Calculated properties

Compound, Symmetry, Case, Functional, Remark, Result, expt.
cubic potassium hexabromotellurate, Fm-3m, uniaxially strained by -2% along [001], DFT-r2SCAN, -, computed band gap 2.01 eV, unstrained K2TeBr6 (P21/c): optical gap 2.17 eV (optical)
Sc6Ru4FeCo, P4/mmm, "+3% [100] uniaxial strain, lateral dimensions fixed", PBEsol+SOC, -, net moment 0.12 μB per atom, -
Cu2SnTe3, Imm2, at 1 GPa, r²SCAN+D3(BJ), -, density of states within about 0.2 eV of the Fermi level 0.080 states/eV per atom, -
CdCu2I4, I-42m, -, DFT-r2SCAN, -, computed band gap 1.69 eV, -
IrCo3Ni3, R3m, -, DFT-r2SCAN, -, energy of formation 0.06 eV per atom, -
YGaN2, C2/m, -, WC, doubtful: it includes the strain energy of another functional's geometry, energy of formation -1.12 eV per atom, -
zinc-blende beryllium sulfide, -, under biaxial strain of +2% in the (001) plane, DFT-r2SCAN, -, computed band gap 3.36 eV, unstrained BeS (F-43m): band gap 5.5 eV
In3B2N5, C2/m, -, DFT-r2SCAN, -, volume 11.9 Å³ per atom, -
C4H6I2N2Zn, Cmcm, at 8 GPa, HSE06+D3(BJ), -, volume 12.1 Å³ per atom, "C4H6I2N2Zn (Cmcm) at ambient pressure: volume 17.37 Å³/atom (220 K, diffraction)"
MnIr3, I4/mmm, moments aligned ↑↑↓, DFT-PBEsol, -, net moment 0.14 μB per atom, -
C10HgMn2O10, P-1, at 1.5 GPa, DFT-r2SCAN, -, mean electron mass 2.31 electron masses, -
Yb3Ag2HgGe3, Imm2, -, SevenNet-l3i5 (machine-learned potential), -, shear modulus (Hill average) 24.61 GPa; Young's modulus (Hill average) 64.57 GPa; highest zone-centre vibration of the computed cell 162.5 cm⁻¹; energy relative to the Amm2 order -2.546 meV/atom; Poisson's ratio (Hill average) 0.312; longitudinal speed of sound in a polycrystal 3.049 km/s, -
MnPt3Ni4, P4/mmm, +0.5% biaxial strain in the (001) plane, DFT-HSE06, not the ground state, density of states within about 0.2 eV of the Fermi level 0.377 states/eV per atom; spin polarisation near the Fermi level -43.11 %; largest spin moment on one atom 3.917 μB, -
Ba2Bi2O5, P21/c, +1.5% uniaxial strain along [010], SevenNet-0+D3(BJ) (machine-learned potential), -, "energy relative to the unstrained cell 0.819 meV/atom; uniaxial stress, positive in tension 0.948 GPa", -
TaW3S5Te3, P3m1, under biaxial strain of -0.75% in the (0001) plane, DFT (LDA), -, density of states within about 0.4 eV of the Fermi level 0.223 states/eV per atom, -
lead zirconate (PbZrO3), P21/m, uniaxially strained by +2.4% along [010], DFT-r2SCAN, -, computed smallest direct gap 3.548 eV, -